Calculated properties

Calculations on a strontium-for-yttrium substitution (Sr_Y) in YSeF (yttrium fluoroselenide) (No. 187) (1/8 substitution) with HSE06 yield a calculated width of the largest electronic gap close to E_F of 2.422 eV and a calculated HOMO-LUMO gap of 0.000 eV.

With HSE06, we obtain for CaInAlF6 (P312) a calculated width of the largest electronic gap close to E_F of 5.252 eV and a calculated HOMO-LUMO gap of 5.252 eV.

Experiment gives TeO3 (R-3c) an optical gap of 3.1 eV (at an unstated temperature, by diffuse reflectance). With HSE06, we obtain for TeO3 (tellurium trioxide) (No. 167) a calculated width of the largest electronic gap close to E_F of 2.932 eV and a calculated HOMO-LUMO gap of 2.932 eV.

As measured, LaVO4 (P21/c) has an optical gap of 3.4 eV (roughly, from a Tauc plot that assumes an indirect gap, at room temperature, by diffuse reflectance, on a polycrystal). Calculations on a calcium-for-lanthanum substitution (Ca_La) in LaVO4 (lanthanum vanadate) (No. 14) (1/4 substitution) with HSE06 yield a calculated width of the largest electronic gap close to E_F of 4.138 eV, a calculated HOMO-LUMO gap of 0.402 eV, a total spin magnetic moment of the cell of 1 μB and a maximum local spin moment of 0.309 μB.